HSE12 run on Zr3NbC2N2(11-20) surface (R-3m, rhombohedral), film thickness 8.1 Å finished: near-Fermi-level density of states (DOS, window half-width ≈ 0.2 eV) = 0.233 states/eV per atom
r²SCAN run on Hf-Co-Zn compound HfCo6Zn5, thin film exposing the (010) face, roughly 12 Å in thickness, a {110} face of the cubic parent, outermost zinc substituted with mercury finished: near-Fermi-level density of states (DOS, window half-width ≈ 0.2 eV) = 0.678 states/eV per atom, spin polarization around the Fermi energy = -41.71 %, maximum site-projected spin moment = 1.602 Bohr magnetons
r2SCAN+SOC run on Mg-Sc-Ir compound MgSc2Ir (P4/mmm, tetragonal) finished: near-Fermi-level density of states (DOS, window half-width ≈ 0.2 eV) = 0.548 states/eV per atom
WC run on Mg4IrCu2, (0001) film, about 14 Å thick (on the ordered crystal's own axes), with Al for the outermost Mg finished: near-Fermi-level density of states (DOS, window half-width ≈ 0.2 eV) = 0.461 states/eV per atom
HSE run on Rh3Co7 (Amm2), (110) surface, 7.8 Å film finished: near-Fermi-level density of states (DOS, window half-width ≈ 0.2 eV) = 0.272 states/eV per atom, spin polarization around the Fermi energy = -4.90 %, maximum site-projected spin moment = 2.317 Bohr magnetons
LDA (VWN) run on 2H-NbTe2 finished: near-Fermi-level density of states (DOS, window half-width ≈ 0.2 eV) = 0.930 states/eV per atom
HSE run on CuFeSb (R3m) finished: near-Fermi-level density of states (DOS, window half-width ≈ 0.2 eV) = 0.309 states/eV per atom, spin polarization around the Fermi energy = -9.11 %, maximum site-projected spin moment = 3.225 Bohr magnetons [expt.: CuFeSb (P4/nmm): ordered moment 1.5 μB (for Fe, neutron powder diffraction)]
HSE03 run on Zn-In-Ga compound ZnInGa, thin film exposing the (001) face, around 12 Å in thickness, indices relative to the ordered structure's axes, outermost Ga exchanged for Pb finished: near-Fermi-level density of states (DOS, window half-width ≈ 0.2 eV) = 0.341 states/eV per atom
vdW-DF-cx run on W-Ni compound WNi3 (P63/mmc, hexagonal), (0001) slab, film thickness 8.4 Å finished: near-Fermi-level density of states (DOS, window half-width ≈ 0.2 eV) = 0.752 states/eV per atom
DFT-LDA run on calcium nickel silicide (CaNiSi2) (P63/mmc, hexagonal), (11-20) slab, film thickness 9.6 Å finished: near-Fermi-level density of states (DOS, window half-width ≈ 0.2 eV) = 0.434 states/eV per atom
vdW-DF2 run on Hf3Ti3GeSi2(10-10) surface (P-62m, hexagonal), film thickness 18.1 Å finished: near-Fermi-level density of states (DOS, window half-width ≈ 0.2 eV) = 0.821 states/eV per atom
GGA-PBEsol run on Hf3Cu4Si2 (P-62m), (10-10) surface, 10.8 Å film finished: near-Fermi-level density of states (DOS, window half-width ≈ 0.2 eV) = 0.580 states/eV per atom
HISS run on Zr-Ag-In compound Zr2AgIn (P4/mmm, tetragonal), (110) slab, film thickness 8.8 Å (remark: doubtful) finished: near-Fermi-level density of states (DOS, window half-width ≈ 0.2 eV) = 0.920 states/eV per atom
PBEsol+SOC run on AlB2, (10-11) film, about 10 Å thick finished: near-Fermi-level density of states (DOS, window half-width ≈ 0.2 eV) = 0.099 states/eV per atom
GGA-PBEsol run on Ir2CoZn, (100) film, about 9 Å thick, with Ni for the outermost Co finished: near-Fermi-level density of states (DOS, window half-width ≈ 0.2 eV) = 1.059 states/eV per atom, spin polarization around the Fermi energy = -12.81 %, maximum site-projected spin moment = 0.847 Bohr magnetons
HISS run on Rh2Pt3 (I4/mmm), (110) surface, 7.7 Å film finished: near-Fermi-level density of states (DOS, window half-width ≈ 0.2 eV) = 0.838 states/eV per atom
WC run on tantalum vanadium carbide (TaV5C4) (C2/m, monoclinic) finished: near-Fermi-level density of states (DOS, window half-width ≈ 0.2 eV) = 0.585 states/eV per atom
HISS run on Ti5Ni3 (P4/mmm), (110) surface, 10.5 Å film finished: near-Fermi-level density of states (DOS, window half-width ≈ 0.2 eV) = 0.582 states/eV per atom
v2-sregTM run on Zr-Co-Sn compound Zr2Co2Sn (Cmmm, orthorhombic), (110) slab, film thickness 3.7 Å (remark: doubtful) finished: near-Fermi-level density of states (DOS, window half-width ≈ 0.2 eV) = 0.961 states/eV per atom
rMS-RPBEl run on Zr4GeC2S(11-20) surface (P-6m2, hexagonal), film thickness 8.4 Å finished: near-Fermi-level density of states (DOS, window half-width ≈ 0.2 eV) = 0.474 states/eV per atom
r²SCAN run on Ca-Ga-Al compound Ca2GaAl2 (C2/m, monoclinic) finished: near-Fermi-level density of states (DOS, window half-width ≈ 0.2 eV) = 0.409 states/eV per atom
HISS+SOC run on Hg-Bi compound HgBi2 (P-3m1, trigonal), (10-10) slab, film thickness 15.6 Å finished: near-Fermi-level density of states (DOS, window half-width ≈ 0.2 eV) = 0.347 states/eV per atom
GGA-PBEsol run on Ti-In compound Ti3In, thin film exposing the (001) face, ~10 Å thick ({10-10} of the parent hexagonal lattice), outermost In replaced by Ga finished: near-Fermi-level density of states (DOS, window half-width ≈ 0.2 eV) = 1.169 states/eV per atom
optB88-vdW run on Mg-Au-Bi compound Mg2Au3Bi (P4/mmm, tetragonal), (101) slab, film thickness 15.8 Å finished: near-Fermi-level density of states (DOS, window half-width ≈ 0.2 eV) = 0.380 states/eV per atom